## HfNiGeSi(010) surface (space group P2$_1$/m), 5.5 Å thin film
GGA-PBEsol results
work function: 4.46 eV

## beta-ZrSi (space group Cmcm), (010) surface, 4.9 Å film
GGA-PBE results
work function: 3.20 eV

## TaVN$_2$(11$\bar{2}$0) surface (space group P$\bar{6}$m2), 5.7 Å thin film
GGA-PBEsol results
work function: 3.94 eV

## WP2 (space group Cmc21), (010) surface, 11.1 Å film
revPBE results
work function: 4.74 eV

## Fe$_2$Co$_4$Ni, thin film exposing the (100) face, slab thickness of about 10 Å, indexed in the ordered cell, Co atoms nearest the surface replaced with Pt
GGA-PBEsol results
work function: 5.22 eV

## TiGeSb, thin film exposing the (100) face, ≈7 Å thick, Sb → Bi substitution at the outermost Sb sites
GGA-PBE results
work function: 4.05 eV

## CdI2-type cobalt dioxide, 2D form, 1L
optB88-vdW results
work function: 8.09 eV

## hexagonal close-packed ruthenium metal(0001) surface, 12.7 Å thin film
GGA-PBE results
work function: 4.99 eV
measured: work function = 5.4 eV ((0001) face)

## Sn3SSe2 (space group P-3m1), (10-10) surface, 3.6 Å film
GGA-PBE results
work function: 4.28 eV

## BaCu$_2$As$_2$(100) surface (space group I4/mmm), 8.4 Å thin film
r2SCAN+D3(BJ) results
work function: 4.16 eV

## BaNi2As2 (space group C2/m), (110) surface, 11.8 Å film
GGA-PBE results
work function: 4.12 eV

## BaPtSi$_3$(100) surface (space group I4mm), 4.4 Å thin film
GGA-PBE results
work function: 3.53 eV